CaC2-type BaO₂, -2.4% biaxial strain in the (001) plane by GGA-PBEsol => V/N 15.5 Å3/atom; vs measured: unstrained BaO2 (I4/mmm): volume 16.33 Å³/atom (diffraction)
Al2 In1 N4 Sc1 (No. 82) by PET-MAD-S 1.6 (machine-learned potential) (remark: without LO-TO splitting) => top zone-centre optical mode 704 cm^-1
Al1 Ge1 Ti3 (No. 221) by r²SCAN => formation energy 0.23 eV atom⁻¹
CaLa3 (Pm-3m) by GGA-PBEsol => compression modulus 26 GPa
B2 RhIn by GGA-PBEsol => V/N 16.2 Å3/atom; vs measured: volume 16.32 Å³/atom (diffraction)
Ag1 C1 N1 O1 (No. 160) by DFT-LDA (remark: doubtful) => directionally averaged hole effective mass (harmonic mean) 1.126 m0
rock-salt BaS (Fm-3m) by HSE06@PBE => calculated energy gap 3.02 eV; vs measured: band gap 3.78 eV (rock salt, indirect)
Janus SnSSe, +2% biaxial strain in the (0001) plane by r2SCAN+D3(BJ) => total energy per atom referenced to zero strain 8.167 meV per atom, average in-plane stress (tensile positive) 2.675 GPa
N3 Nb1 Ta2 (No. 155), +1.2% biaxial strain in the (0001) plane by GGA-PBEsol => V/N 10.9 Å3/atom
NiAs-type SnCu (P63/mmc) by GGA-PBEsol => unit cell dimension a 4.119 Å, lattice parameter c 4.987 Å, ρ 8.260 g/cm3, mean distance to the closest neighbouring atom 2.589 Å; vs measured: a = 4.198, c = 5.096 Å (NiAs type, 298 K)
Au1 Cs1 (No. 221), -1.2% uniaxial strain along [001] by MACE-MPA-0 (machine-learned potential) => V/N 41.9 Å3/atom; vs measured: unstrained Au1 Cs1 (Pm-3m): volume 38.60 Å³/atom (293 K, diffraction)
Al1 In1 Sb2 (No. 115) by PET-OMat-S (machine-learned potential) => Tr(κL)/3 at 300 K 13.54 W/m·K, 300 K lattice thermal conductivity (LTC) transverse to the c axis 14.37 W/m·K, c-axis lattice thermal conductivity at 300 K 11.89 W/m·K, average lattice thermal conductivity of the isotopically pure crystal at 300 K 13.63 W/m·K
hexagonal close-packed Mg, +1% biaxial strain in the (0001) plane by GGA-PBEsol => unit cell dimension a 3.214 Å, lattice parameter c 5.117 Å, ρ 1.764 g/cm3, mean distance to the closest neighbouring atom 3.160 Å, shortest bond length from Mg to its first coordination sphere 3.160 Å, distance from Mg to its farthest first-shell neighbor 3.214 Å; vs measured: unstrained Mg (P63/mmc): a = 3.209, c = 5.21 Å (298 K), density 1.738 g/cm³ (at STP)
cubic BAs (No. 216) by PBE+D4 => calculated energy gap 1.23 eV; vs measured: band gap 1.81 eV (cubic)
NbFeBi (F-43m), on the lattice of NbFeSb by GGA-PBEsol => largest local spin magnetic moment μ_spin 0.000 μ_B
Al1 Ga2 (No. 225) by GGA-PBEsol => ρ 4.773 g/cm3, mean distance to the closest neighbouring atom 2.659 Å, unit cell dimension a 6.141 Å, mean distance d_avg of the 8 nearest atoms from the Al site 2.659 Å
B1 N1 (No. 216) by rSCAN => V/N 5.9 Å3/atom; vs measured: volume 5.91 Å³/atom (diffraction)
cristobalite-type BPO₄ (No. 82) by PET-OMAD-S (machine-learned potential) => Tr(κL)/3 at 300 K 46.07 W/m·K, 300 K lattice thermal conductivity (LTC) transverse to the c axis 49.04 W/m·K, c-axis lattice thermal conductivity at 300 K 40.12 W/m·K, average lattice thermal conductivity of the isotopically pure crystal at 300 K 46.28 W/m·K
chalcopyrite AgAlTe₂ by DFT-LDA => calculated energy gap 1.08 eV; vs measured: band gap 2.27 eV (chalcopyrite, direct)
Hg1 Pb2 Te3 (No. 164) by PET-OMAD-S (machine-learned potential) (remark: without LO-TO splitting) => top zone-centre optical mode 108 cm^-1
Al1 As2 Ga2 Sb1 (No. 119) by PET-OMAD-S (machine-learned potential) => elastic tensor component C44 43.90 GPa, Poisson's ratio (Hill) 0.261, Vickers hardness (empirical model) 4.995 GPa, polycrystalline longitudinal elastic wave velocity vl 4.557 km/s, polycrystalline shear wave velocity 2.593 km/s, Debye temperature from elastic constants 294.9 K
hcp Sr by AM05 => density of states N(E) averaged over approximately EF ± 0.2 eV 1.351 states/eV per atom, average electron speed at the Fermi level 2.554 10⁵ m/s
Cd2 S1 Te1 (No. 115) by GGA-PBE => V/N 31.4 Å3/atom
Au1 Pt1 (No. 123) by GGA-PBE (remark: doubtful) => density of states N(E) averaged over approximately EF ± 0.4 eV 0.814 states/eV per atom
Ga1 N2 Sc1 (No. 156) by GW (G₀W₀@PBE) => calculated energy gap 3.09 eV
K1 Li1 Te1 (No. 129), +2% uniaxial strain along [001], other dimensions held by HSE => calculated min. direct gap 3.148 eV
Ge1 Ti1 Y1 (No. 129) by r²SCAN => direction-averaged Drude plasma frequency 2.519 eV, ωp (basal plane) 2.786 eV, intraband plasma frequency ωp (E ∥ c) 1.875 eV, direction-averaged ρλ 21.29 10⁻¹⁶ Ω m², in-plane ρλ product 17.62 10⁻¹⁶ Ω m², c-axis resistivity–mean free path product 36.52 10⁻¹⁶ Ω m²
Hf2Au (I4/mmm) by RPBE => density of states N(E) averaged over approximately EF ± 0.2 eV 0.357 states/eV per atom, average electron speed at the Fermi level 4.873 10⁵ m/s
Rb4IBr3 (Pm-3m) by optB88-vdW => compression modulus 14 GPa
MoSb (P-6m2) by r²SCAN => phonon-limited basal-plane resistivity at 300 K 23.59 μΩ·cm, e-ph resistivity at 300 K (I ∥ c) 22.18 μΩ·cm, total EPC strength λ 0.356, electronic mean free path ℓ at 300 K 7.695 nm
antifluorite Li2Te (Fm-3m), +2.4% uniaxial strain along [111] by GW (G₀W₀@PBE) => calculated min. direct gap 4.479 eV
C2 Ta1 W1 (No. 44), on the lattice of WMoC2 by GGA-PBE => density of states N(E) averaged over approximately EF ± 0.2 eV 0.555 states/eV per atom, average electron speed at the Fermi level 3.449 10⁵ m/s